Computed values

Y2AlBN4 in Cm; MACE-MPA-0 (machine-learned potential); volume per atom 13.4 Å^3/atom
Pb3Sn3S5Se in Cm; PET-OMat-S (machine-learned potential); volume per atom 26.7 Å^3/atom
Ba2LaSbO6 in Fm-3m; MACE-MPA-0+D3(BJ) (machine-learned potential); volume per atom 16.4 Å^3/atom
Ag2In in Cm, (001) plane strained biaxially by +2.4%; LDA (remark: doubtful); volume per atom 17.9 Å^3/atom
Ni3Au in Imm2, (010) plane strained biaxially by +1.5%; MACE-MPA-0 (machine-learned potential); volume per atom 13.0 Å^3/atom
Ti2CoSi in F-43m; MACE-MPA-0 (machine-learned potential); volume per atom 13.5 Å^3/atom
GeBiGaSe4 in I-4m2, at 1 GPa; SevenNet-l3i5 (machine-learned potential); volume per atom 25.0 Å^3/atom
In2Ga5As7 in R3m; GFN1-xTB (tight binding); volume per atom 24.4 Å^3/atom
FeO in Fm-3m, (001) plane strained biaxially by -0.5%; SevenNet-0 (machine-learned potential); volume per atom 10.6 Å^3/atom [expt.: unstrained FeO (Fm-3m): volume 10.12 Å³/atom (298 K, diffraction)]
Co3Ni3Cu2 in Pmm2, (100) plane strained biaxially by +2%; EAM (force field); volume per atom 11.5 Å^3/atom
Mg4SiGe3 in Amm2; GGA-PBEsol; volume per atom 19.1 Å^3/atom
HfIrSi2 in Pmma; SevenNet-l3i5 (machine-learned potential) (remark: doubtful: it relaxed to a cell whose proportions differ from the given one's by over 8%); volume per atom 16.5 Å^3/atom
tetragonal WSi2; PET-OMAD-S (machine-learned potential); volume per atom 13.4 Å^3/atom [expt.: volume 13.48 Å³/atom (diffraction)]
Pt3PdGe2Si2 in Pm; SevenNet-0 (machine-learned potential); volume per atom 16.2 Å^3/atom
Ge3Si in Pmn21; Tersoff (force field); volume per atom 21.9 Å^3/atom
Al in Im-3m; GGA-PBEsol; volume per atom 16.6 Å^3/atom [expt.: Al (Fm-3m): volume 16.41 Å³/atom (diffraction)]
AlB2-type HfB2 in P6/mmm, under uniaxial strain of +1.5% in the [0001] direction; GGA-PBE; volume per atom 10.1 Å^3/atom [expt.: unstrained HfB2 (P6/mmm): volume 9.90 Å³/atom (diffraction)]
In2Ga2SSe3 in P3m1, at 2 GPa; r2SCAN+D3(BJ); volume per atom 24.7 Å^3/atom
Zr4CN3 in Pm-3m; GGA-PBE; volume per atom 12.4 Å^3/atom
CsCl-type LiAu in Pm-3m, +2% biaxial strain in the (111) plane; r²SCAN (remark: doubtful); volume per atom 15.0 Å^3/atom
Ru2FeNi in C2/m, (001) plane strained biaxially by -2.4%; GGA-PBEsol; volume per atom 11.8 Å^3/atom
Cu2PtNi in Cmmm; EAM (force field); volume per atom 11.7 Å^3/atom
W2S3Se in Pmn21; PET-OMat-S+D3(BJ) (machine-learned potential); volume per atom 18.2 Å^3/atom
Fe6PtNi5 in P4/mmm, -1.6% uniaxial strain along [110]; GGA-PBE; volume per atom 11.8 Å^3/atom